PBEsol gives NiCuAl2 [#123] a formation energy of -0.46 eV per atom.
LDA predicts that Zn3STe2 [I-4m2] (remark: doubtful: it includes the strain energy of another functional's geometry) has a formation energy of -0.51 eV per atom.
LDA predicts that CoAsS [#198] has a formation energy of -0.67 eV per atom.
PBEsol gives WMoSi [#216] a formation energy of 0.54 eV per atom.
revTPSS gives CoNi3Al4 [Im-3m] (remark: doubtful: it includes the strain energy of another functional's geometry) a formation energy of -0.64 eV per atom.
PBEsol predicts that TiZrVC2 [R3m] has a formation energy of -0.62 eV per atom.
PBEsol gives LiZnP [#216] a formation energy of -0.55 eV per atom.
LDA predicts that Co4HfZrSi4 [#65] has a formation energy of -0.88 eV per atom.
PET-OMat-S+D3(BJ) (machine-learned potential) gives BAl2P2As [#119] a formation energy of -0.23 eV per atom.
PBEsol predicts that HgZnSeTe [#160] has a formation energy of -0.29 eV per atom.
PW91 predicts that HfRuN [#156] has a formation energy of -0.51 eV per atom.
r²SCAN predicts that TiRuAl [#107] has a formation energy of -0.68 eV per atom.
LDA gives PbSnSeTe [#160] a formation energy of -0.39 eV per atom.
PET-MAD-S 1.6 (machine-learned potential) gives W3Nb [#221] a formation energy of 0.55 eV per atom.
LDA gives YAl2 [Fd-3m] a formation energy of -0.57 eV per atom. Experiment gives YAl2 (Fd-3m) a formation enthalpy of -160.4 kJ/mol, or -0.5542 eV/atom (Calvet calorimetry).
PBEsol gives W2IrPt [#25] a formation energy of -0.31 eV per atom.
LAK predicts that CsCl-type LiHg [#221] has a formation energy of -0.15 eV per atom. When it is measured, the formation enthalpy is -87 kJ/mol, or -0.451 eV/atom (291 K, thermochemical data quoted from Bichowsky and Rossini).
RPBE predicts that TiMoN2 [#194] has a formation energy of -0.97 eV per atom.
r²SCAN gives rocksalt LaTe [#225] a formation energy of -1.84 eV per atom. Experiment gives it a formation enthalpy of -279.2 kJ/mol (298 K, Knudsen effusion mass spectrometry).
PBEsol gives Ti2IrAl [#123] a formation energy of -0.57 eV per atom.
PBE predicts that Ta3HfC4 [#221] has a formation energy of -0.75 eV per atom.
PET-OMAD-S (machine-learned potential) gives Ba2Mg4Sb3As [#8] a formation energy of -0.81 eV per atom.
PBEsol gives CsCl-type HfRu a formation energy of -0.76 eV per atom. In experiments on it, the formation enthalpy is -183.6 kJ/mol (calorimetry).
r²SCAN gives WC-type TaAs a formation energy of -0.64 eV per atom.